Calculated properties

## 1T-tantalum diselenide, uniaxial strain ∥ [112̄0]: -1.6%
BEEF-vdW results
remark: without LO-TO splitting
ω_max(Γ): 260 1/cm

## CsCl-type cobalt monosilicide in Pm3̄m, under biaxial strain of -2.25% in the (001) plane, other dimensions fixed
PBEsol results
remark: without LO-TO splitting
ω_max(Γ): 321 1/cm
experiment: unstrained CoSi (P213): highest zone-centre phonon 420 cm⁻¹ (single crystal, infrared reflectivity)

## BaZn2O3 in Immm
PBEsol results
lowest zone-centre optic mode frequency (negative when imaginary): 86.76 1/cm
average high-frequency dielectric constant: 4.887
n_∞ (orientational average): 2.211

## Be₂MgSSe₂ in Cc
PBEsol results
hole effective mass (harmonic mean over directions): 0.471 mₑ
Voigt–Reuss–Hill shear modulus: 34.72 GPa
E_VRH: 89.56 GPa
highest zone-center phonon frequency of the computed cell: 548.2 1/cm
mixing energy relative to MgBe₂Se₃ and MgBe₂S₃ in the Cc structure: -6.951 meV atom⁻¹
ν_H: 0.290

## Pb2Cd2S3Te in Cm, -0.8% uniaxial strain along [010]
LDA results
remark: doubtful: it relaxed to a cell whose proportions differ from the given one's by over 8%
volume per atom: 23.8 Å3/atom

## Ta3W6NbNi2 in Immm
r2SCAN results
computed band gap: 0.00 eV

## Lu₃Ni₂Rh in P4/mmm
vdW-DF2 results
remark: without LO-TO splitting
ω_max(Γ): 139 1/cm

## LuGa4AlP6 in P3m1
HISS results
computed band gap: 2.05 eV